DFT results

[r²SCAN] Sc5InN6 (P2/m), neutral In-on-Sc antisite (site 2 of 3), 24-atom cell: average outward breathing displacement of the defect's nearest neighbours = 0.051 Å, maximum displacement of a host atom from its unrelaxed position = 0.060 Å
[PBE] cadmium tin sulfide (CdSnS3) (#155), Sn-site Hf (Hf_Sn), site fraction 1/6 (remark: doubtful): D(E) averaged from about 0.4 eV below to about 0.4 eV above E_F = 0.025 states/eV per atom
[LDA] hcp Rh(0001) slab (#194), 10.8 Å thin film: work function φ = 5.62 eV; vs lab value: Rh (Fm-3m): work function = 4.98 eV (thermionic emission)
[PBE] CdI2-type GeI2, two-dimensional (2D) nanosheet, 1 monolayer: ionization energy = 5.86 eV
[LAK] Ru-Co-Rh compound RuCoRh (#156): magnetic moment per atom = 0.80 μ_B/atom
[PBEsol] titanium molybdenum aluminum carbide (TiMo3Al2C2) (#156), C-site B (B_C) (next to 3 Mo and 3 Ti), site fraction 1/8: substitution energy E_sub = 0.54 eV
[r²SCAN] gallium aluminum phosphide (Ga3Al4P7) (#160), neutral antisite Ga on the Al sublattice (Ga_Al) (site 2 of 4), 42-atom supercell, elemental reference states (remark: doubtful: it includes the strain energy of another functional's geometry): defect formation enthalpy ΔH_f = 0.44 eV
[rev-vdW-DF2] 4H-Ge (P63/mmc), (10-10) surface, 13.9 Å film, hydrogen-capped: theoretical bandgap energy = 0.50 eV
[PBE0@PBE] sodium yttrium sulfide (NaYS2) (#166), (11-20) surface plane, 4.0 Å thin film: theoretical bandgap energy = 4.89 eV; vs lab value: NaYS2 (R-3m): band gap = 4.01 eV (doped, band edge in photoluminescence excitation)
[PBEsol] hexagonal close-packed Y: D(E) averaged from about 0.2 eV below to about 0.2 eV above E_F = 1.945 states/eV per atom, mean Fermi speed = 2.591 10⁵ m/s
[rev-vdW-DF2] Ge2PBr (Pmn21), sheet, 2 layers: ionization energy = 5.67 eV
[r2SCAN+rVV10] CaF2-type CoSi2(111) slab, 15.3 Å thin film (remark: doubtful: it includes the strain energy of another functional's geometry): surface energy = 1.91 J/m²
[PBE] barium zirconium titanium oxide (Ba2ZrTiO6) (#225): average volume per atom = 14.0 Å^3/atom
[rev-vdW-DF2] Li2In2SeS3 (#5), neutral Se monovacancy (V_Se), 48-atom supercell, elemental reference states (remark: doubtful: it includes the strain energy of another functional's geometry): defect formation enthalpy ΔH_f = 1.88 eV
[PBE0@PBE] zirconium oxide (ZrO2) (#62), (010) surface plane, 5.1 Å thin film: electron affinity = 1.32 eV; vs lab value: ZrO2 (phase not stated): electron affinity = 2.4 eV
[PBE+D3(BJ)] H8AsPF2 (#8): effective mass of electrons = 0.61 m₀